Simulation summary

## Sr$_2$Sb$_2$O$_7$ (No. 74)
HSE results
theoretical smallest direct band-gap energy E$_g$,dir: 3.67 eV

## BaAlSiH (No. 156)
HSE results
theoretical smallest direct band-gap energy E$_g$,dir: 1.64 eV

## BiMoO$_4$ (No. 33)
HSE results
theoretical smallest direct band-gap energy E$_g$,dir: 0.57 eV

## orthorhombic perovskite CaVO$_3$
HSE results
theoretical smallest direct band-gap energy E$_g$,dir: 2.03 eV

## glaserite-type Tl2MoO4 (P-3m1)
HSE results
theoretical smallest direct band-gap energy E$_g$,dir: 4.25 eV

## C$_2$Cl$_4$F$_2$ (No. 14)
HSE results
theoretical smallest direct band-gap energy E$_g$,dir: 6.78 eV

## BCl$_3$ (No. 176)
HSE06+D3 results
theoretical smallest direct band-gap energy E$_g$,dir: 6.38 eV
density: 1.85 g/cm³
observed: BCl3 (hexagonal, P63): density 1.8 g/cm³ (calculated from crystal structure)

## Sr$_3$Cr$_2$O$_7$ (No. 139)
r2SCAN+U results
theoretical smallest direct band-gap energy E$_g$,dir: 0.67 eV

## β-SbO2 (C2/c)
r2SCANh results
theoretical smallest direct band-gap energy E$_g$,dir: 3.67 eV
density: 6.67 g/cm³
decomposition energy (negative if stable): -85 meV atom⁻¹
observed: SbO2 (cervantite, Pna21): density 6.64 g/cm³ (synthetic); SbO2 (Pna21): band gap 3.26 eV (powder, UV-vis absorption at room temperature)

## BaB$_2$Se$_6$ (No. 64)
HSE results
theoretical smallest direct band-gap energy E$_g$,dir: 2.71 eV

## MgAlH$_5$ (No. 20)
HSE results
theoretical smallest direct band-gap energy E$_g$,dir: 4.62 eV

## Cs$_2$LiBiF$_6$ (No. 225)
HSE results
theoretical smallest direct band-gap energy E$_g$,dir: 6.85 eV
theoretical band gap including spin-orbit coupling: 4.96 eV

## SrYScTe$_4$ (No. 10)
HSE results
theoretical smallest direct band-gap energy E$_g$,dir: 1.02 eV

## B-type Y$_2$O$_3$
HSE results
theoretical smallest direct band-gap energy E$_g$,dir: 5.82 eV
theoretical band gap including spin-orbit coupling: 5.60 eV
observed: Y2O3 (Ia-3): band gap 5.6 eV (approximate)

## NaSi (No. 15)
HSE results
theoretical smallest direct band-gap energy E$_g$,dir: 1.74 eV

## NaLa(CO$_3$)$_2$ (No. 26)
HSE results
theoretical smallest direct band-gap energy E$_g$,dir: 5.74 eV

## GaAl(PO$_4$)$_2$ (No. 5)
HSE results
theoretical smallest direct band-gap energy E$_g$,dir: 6.98 eV

## SbSiSe (No. 12)
HSE results
theoretical smallest direct band-gap energy E$_g$,dir: 1.57 eV
theoretical band gap including spin-orbit coupling: 1.08 eV

## MgCd3Te4 (Amm2)
HSE results
theoretical smallest direct band-gap energy E$_g$,dir: 1.91 eV

## CaGa2O4 (C2)
HSE results
theoretical smallest direct band-gap energy E$_g$,dir: 4.56 eV

## pyrochlore Y$_2$Ti$_2$O$_7$ (No. 227)
r²SCAN results
theoretical smallest direct band-gap energy E$_g$,dir: 3.30 eV
theoretical band gap including spin-orbit coupling: 3.28 eV

## NaBH4 (Pnma)
HSE results
theoretical smallest direct band-gap energy E$_g$,dir: 7.85 eV

## SiP (No. 160)
HSE results
theoretical smallest direct band-gap energy E$_g$,dir: 2.77 eV
observed: SiP (Cmc21): band gap 1.71 eV

## Cs$_2$SiP$_2$ (No. 72)
r²SCAN results
theoretical smallest direct band-gap energy E$_g$,dir: 1.97 eV
theoretical band gap including spin-orbit coupling: 1.62 eV